First-principles data

## TaSbV2O10 (No. 75), (001) plane strained biaxially by +1.6%
DFT (PBEsol) results
calculated direct band gap: 2.056 eV

## BaPbHf2O6 (No. 123)
DFT (PBE) results
calculated direct band gap: 3.707 eV

## Pb2SnTiO6 (P4/mmm)
HSE06 hybrid DFT results
calculated direct band gap: 3.013 eV

## HfWO5 (No. 8), +1% biaxial strain in (100), no Poisson relaxation
DFT (PBE) results
calculated direct band gap: 0.973 eV

## ordered In0.5Ga0.5S (No. 187), in the unit cell of InGaSe2
PBE+D3(BJ) results
calculated direct band gap: 0.578 eV

## CaCH2O3Cl (No. 12), -1.5% biaxial strain in (001), no Poisson relaxation
GLLB-SC results
calculated direct band gap: 5.939 eV

## GeBiSb3S7 (P3m1)
DFT-LDA results
calculated direct band gap: 0.354 eV

## ordered Cd0.75Zn0.25Se (No. 6), at 2 gigapascals
HSE06@PBE results
calculated direct band gap: 1.661 eV

## wurtzite BeTe, +1.5% biaxial strain in (0001), no Poisson relaxation
GW (G0W0 from PBEsol) results
calculated direct band gap: 3.507 eV
observed: unstrained BeTe (F-43m): smallest direct gap = 4.2 eV

## SnGe4SiN8 (No. 160)
HSE06@PBE results
calculated direct band gap: 3.212 eV

## CdSc2SnO6 (P-3m1)
vdW-DF2 results
calculated direct band gap: 0.469 eV

## In2GaAl3N6 (Cm), -0.75% biaxial strain in the (001) plane
DFT (PBE) results
calculated direct band gap: 1.442 eV

## AgLi7O4 (No. 8)
HSEsol results
calculated direct band gap: 3.673 eV

## Cs3RbCl4 (Cmmm), +2% uniaxial strain along [010]
DFT-LDA results
calculated direct band gap: 4.492 eV

## Cd4TeSeS2 (No. 8)
DFT (PBEsol) results
calculated direct band gap: 0.331 eV

## cubic LaAlO3, (111) plane strained biaxially by +1.5%
HSE06 hybrid DFT results
calculated direct band gap: 4.874 eV
observed: unstrained LaAlO3 (R-3c): band gap = 5.6 eV (single crystal, optical measurement)